First-principles data

La2NiN3 in Immm was studied in DFT (r2SCAN), where its shear modulus G equals 83 GPa and its Young's modulus (Y) equals 211 GPa.

Within HSE06+D3, Al2(CN2)3 in R-3c is found to have a cell volume per atom of 10.4 Å^3/atom.

Within perturbation theory (r²SCAN), Cu2CdSiSeS3 in Cm is found to have an ε_inf specified in the AMSET settings of 7.2.

Within r²SCANh, GaAs3O6 in Cmc21 is found to have a theoretical electronic band gap of 4.34 eV.

Zr3WN6 in Iba2 (wavelength: 430, thickness: 500, diameter: 20, bias: 1.2, gap: HSE06, bands: semilocal) was studied in HSE06, with r²SCAN's spin-orbit correction, where its theoretical band gap energy Eg of the photodiode material equals 2.39 eV.

Li5TaO5 in C2/m was studied in DFT (r2SCAN), where its κL along a at room temperature (BTE, r2SCAN) equals 3.78 W/(m K), its lattice thermal cond. κ_latt ∥ b (T = 300 K, r2SCAN, Boltzmann eq.) equals 7.82 W/(m K), its phonon thermal conductivity along the c axis at room temperature from r2SCAN Boltzmann transport calculations equals 3.77 W/(m K), its Λ50 at room temperature (phonon BTE, r2SCAN) equals 18.1 nm, its direction-averaged phonon thermal conductivity of the isotopically pure crystal at room temperature from the Boltzmann transport equation with r2SCAN equals 5.13 W/(m K) and its four-phonon contribution to the total scattering rate of heat-carrying phonons at room temperature (BTE, r2SCAN) equals 13.3 %.

Within HSE06 with spin-orbit coupling where it matters, averaged at 300 K, over all directions, CaMg2N2 in P-3m1 is found to have an avg. mh* at the HSE06 level of 1.00 m0.

Within hybrid DFT (HSE06), Sb3S4Cl in Cc is found to have a theoretical electronic band gap of 2.90 eV.

Cu2InAlSe4 in I-4 was studied in perturbation theory (r²SCAN), where its ε_inf specified in the AMSET settings equals 8.5.

Within Boltzmann equation in r²SCAN+rVV10, with Hg's mass set to 112.4, AgCuHgSiS4 in I-4 (temperature: 300, mass of: Hg, mass: 112.4) is found to have a coherence fraction κC/(κP + κC) at room temperature from r2SCAN BTE calculations with one element's mass modified of 19.16 %, a four-phonon contribution to the total scattering rate of heat-carrying phonons at room temperature with one element's mass modified (BTE, r2SCAN) of 29.3 %, a κ-weighted median phonon MFP at room temperature with mass substitution on one element (Boltzmann transport, r2SCAN meta-GGA) of 12.8 nm, a r2SCAN phonon thermal conductivity in the a direction at room temperature from Boltzmann transport theory with one element's mass artificially altered of 0.93 W/(m K), a r2SCAN lattice thermal conductivity κ_lat in the b direction at room temperature from the Boltzmann transport equation with one element's mass altered of 0.93 W/(m K) and a c-axis lattice thermal conductivity at room temperature from the Boltzmann transport equation in r2SCAN with the atomic mass of one element altered of 0.53 W/(m K).

Within Boltzmann equation in r²SCAN+U, La2MnTiO6 in P21/c (remark: without scattering by spins) is found to have a lattice thermal conductivity anisotropy κ_max/κ_min at room temperature (r2SCAN+U) of 1.37, a smallest eigenvalue of the κ_lat tensor (r2SCAN+U, T = 300 K) of 2.82 W/(m K) and a directionally averaged κL at room temperature (BTE, r2SCAN+U) of 3.44 W/(m K).

chalcopyrite MgSiAs2 in I-42d (temperature: 300) was studied in DFT (PBEsol), where its largest eigenvalue of the κl tensor at room temperature (Peierls–Boltzmann equation, DFT-PBEsol) equals 11.70 W/(m K), its average κL at room temperature without isotope scattering (PBEsol, phonon BTE) equals 11.52 W/(m K), its relative contribution of four-phonon processes to the scattering of heat-carrying modes at room temperature, from the Boltzmann transport equation with the PBEsol functional equals 13.0 %, its mean free path at which the normalised cumulative κph reaches 0.5 at room temperature in PBEsol BTE calculations equals 129.8 nm, its lattice thermal conductivity along the a axis at room temperature from the Boltzmann transport equation with the PBEsol functional equals 11.70 W/(m K) and its lattice thermal conductivity along the b axis at room temperature from the Boltzmann transport equation with PBEsol equals 11.70 W/(m K).

Within the Hubbard-I limit (on PBEsol, with multiplets scaled to measurement), NdMo6Se8 in R-3 is found to have a valency of the f-element ion within the Hubbard-I approximation of 3 and a Hubbard-I excitation energy for fⁿ → fⁿ⁺¹ + valence-band hole of 1.5 eV.

CO2 phase III was studied in the Bethe-Salpeter equation for an X-ray absorption spectrum (on r²SCAN's bands), where its σ_abs at the first O K-edge XAS peak (BSE) equals 6.18 Mb.

GaAl2P3 in P3m1 was studied in r²SCAN+rVV10, where its ρ equals 2.95 g cm⁻³, its energy above the lowest-energy combination of other phases equals 2 meV/atom and its cohesion energy equals 4.18 eV atom⁻¹.

Within r²SCAN+U, NaMn3(CO3)4 in P-1 is found to have a theoretical electronic band gap of 0.71 eV.

Within DFT (r2SCAN), Sc2SeS2 in C2/m is found to have a bulk modulus B of 60 GPa.

Within DFT (r2SCAN), TiWB2 in Amm2 is found to have an rms Fermi velocity of 5.44 10⁵ m/s, a Drude plasma frequency for E ∥ a of 4.02 eV, an unscreened plasma frequency along b of 3.15 eV and a c-axis plasma energy ħω_p of 3.99 eV.

LiSm2FeO6 in P21/c was studied in DFT (r2SCAN), where its formation energy equals -2.77 eV atom⁻¹.

Within DFT (r2SCAN), TbNiGe in Pnma is found to have a bulk modulus B of 111 GPa.

monoclinic Cu2SiS3 (temperature: 300) was studied in DFT (r2SCAN), where its highest principal lattice thermal conductivity (LTC) at room temperature from an r2SCAN phonon BTE calculation equals 5.06 W/(m K), its direction-averaged phonon thermal conductivity of the isotopically pure crystal at room temperature from the Boltzmann transport equation with r2SCAN equals 4.46 W/(m K), its four-phonon contribution to the total scattering rate of heat-carrying phonons at room temperature (BTE, r2SCAN) equals 12.6 %, its Λ50 at room temperature (phonon BTE, r2SCAN) equals 128.7 nm, its κL along a at room temperature (BTE, r2SCAN) equals 4.88 W/(m K) and its lattice thermal cond. κ_latt ∥ b (T = 300 K, r2SCAN, Boltzmann eq.) equals 4.14 W/(m K). Measurements on it find a thermal conductivity of 1.2 W/(m K) (low-temperature allotrope, polycrystal, 298 K).

Within r²SCAN, from the optical spectrum, BaNiO3 in Pm-3m is found to have a plasma frequency of the conduction electrons of 3.85 eV.

Within r²SCAN+rVV10, Fe5Co2 in R-3m is found to have a maximum local magnetic moment of 2.99 μ_B, a saturation magnetisation μ_0M_s of 2.53 T, an absolute DOS spin polarization at EF of 8 % and an energy by which FM order is favored over the best competing order of 199 meV per magnetic atom.

MoO2 in Pnma was studied in r²SCAN, harmonic, where its lowest optical phonon frequency ω_opt(Γ) in r2SCAN (< 0 if imaginary) equals 133 1/cm, its frequency of the top phonon branch at Γ at the r2SCAN level, ignoring LO-TO splitting equals 798 1/cm, its r2SCAN frequency of the softest cell-doubling mode (imaginary shown as negative) equals 77 1/cm, its most negative vibrational frequency with the r2SCAN meta-GGA (0 if all frequencies are real) equals 0 1/cm, its highest lattice vibrational frequency from the r2SCAN meta-GGA equals 804 1/cm and its avg. phonon freq. (DFT, r2SCAN) equals 421 1/cm. As measured, MoO2 (monoclinic, P21/c) has a highest zone-centre phonon of 740 cm⁻¹ (film, Raman spectroscopy).